[DFT (PBE)] CuCr2S4 (space group Fd-3m), started as Fd-3m: density of states within about 0.4 eV of the Fermi level = 0.409 states/eV per atom, spin polarisation near the Fermi level = 81.49 %, largest spin moment on one atom = 2.557 μB, energy relative to the I41/amd structure = 0.000 meV/atom
[DFT-LDA] CO₆Sn₂ (space group C222) (remark: doubtful): hole mass (harmonic mean over directions) = 3.515 m_e
[DFT (PBE)] CuO₂V (space group P6₃/mmc), at 3 GPa: density of states within about 0.2 eV of the Fermi level = 0.641 states/eV per atom, spin polarisation near the Fermi level = 96.04 %
[HSE06@PBE] laffittite (AgAsHgS₃), +1.6% biaxial strain in the (010) plane, other dimensions held: calculated smallest direct gap = 2.349 eV; vs expt.: unstrained AgAsHgS3 (Cc): band gap 1.9 eV (powder)
[MACE-MPA-0 (machine-learned potential)] CdTe, +0.8% uniaxial strain along [001] (remark: without LO-TO splitting): highest zone-center phonon frequency = 124 cm-1; vs expt.: unstrained CdTe (F-43m): highest zone-centre phonon 141 cm⁻¹ (Raman scattering)
[SevenNet-0 (machine-learned potential)] PtNi3SiGe3 (space group Pm): bulk modulus = 139 GPa
[DFT (PBEsol)] N₃Sc₂Y (space group I4/mmm), +0.8% biaxial strain in the (001) plane: lowest optical phonon at the zone centre (negative if imaginary) = 140.6 cm⁻¹
[HSE06 hybrid DFT] AlN₂Sc (space group P4/mmm), -1.2% biaxial strain in the (100) plane: calculated smallest direct gap = 1.715 eV